DFT results

| compound | symmetry | system | method | remark | average volume per atom [Å³ per atom] | observed |
|---|---|---|---|---|---|---|
| Al2Se2Te | No. 109 | uniaxial strain ε = -1.5% along [100] | PBEsol | - | 27.7 | - |
| wolframite NiWO4 | - | +1% biaxial strain parallel to (001) | SevenNet-0 (machine-learned potential) | not the ground state | 11.4 | unstrained NiWO4 (P2/c): volume 10.65 Å³/atom (diffraction) |
| LuAlO3 | No. 26 | - | PBEsol | - | 10.7 | - |
| inverse perovskite Ti3InN | - | uniaxial strain ε = +3% along [001] | PBEsol | - | 14.4 | - |
| V6Mo | No. 148 | -1.5% biaxial strain parallel to (0001) | PBEsol | - | 13.2 | - |
| Cu2FeGeSe4 | I-42m | - | r2SCAN | - | 21.6 | - |
| Cs2Rb6Te3Se | No. 42 | - | SevenNet-0 (machine-learned potential) | - | 52.8 | - |
| ZrScFePd | I4/mmm | - | PET-OMat-S (machine-learned potential) | - | 16.9 | - |
| alpha-Sn | - | - | PBEsol+SOC | - | 35.1 | volume 34.19 Å³/atom (diffraction) |
| VRuIrPt | No. 47 | - | r2SCAN | - | 13.9 | - |
| Na2HgO2 | No. 139 | uniaxial strain ε = -1.5% along [100] | PET-OMAD-S+D3(BJ) (machine-learned potential) | - | 14.5 | unstrained Na2HgO2 (I4/mmm): volume 15.49 Å³/atom (diffraction) |
| LiCeS2 | No. 166 | - | PET-OMat-S (machine-learned potential) | - | 22.2 | - |
| cubic perovskite BaZrS3 | - | - | PBEsol | - | 24.7 | - |
| Zr2Ge | No. 140 | - | r2SCAN | - | 20.0 | - |
| RuPdSi | No. 129 | - | r2SCAN+rVV10 | - | 14.6 | - |
| SrCaAuSb | No. 216 | - | MACE-MPA-0 (machine-learned potential) | - | 29.0 | - |
| CeNI | No. 129 | - | LDA+U | - | 23.0 | - |
| SrZnO2 | No. 166 | at 6 GPa | PBEsol | - | 16.9 | SrZnO2 (Pnma) at ambient pressure: volume 13.90 Å³/atom (diffraction) |
| Zr4RhCu | No. 65 | - | HISS | - | 19.3 | - |
| Ca2BiBr | No. 166 | uniaxial strain ε = +1% along [0001] | HSE06 | - | 33.6 | - |
| Cd2STe | R3m | - | PBEsol | - | 29.2 | - |
| TaAlPt4 | F-43m | - | HSE06 | - | 16.3 | - |
| SrMgZn2Ge2 | No. 12 | - | PET-OMat-S (machine-learned potential) | - | 21.2 | - |
| Hf2AlSi2 | No. 71 | +1.6% biaxial strain parallel to (010) | HSE06 | - | 16.9 | - |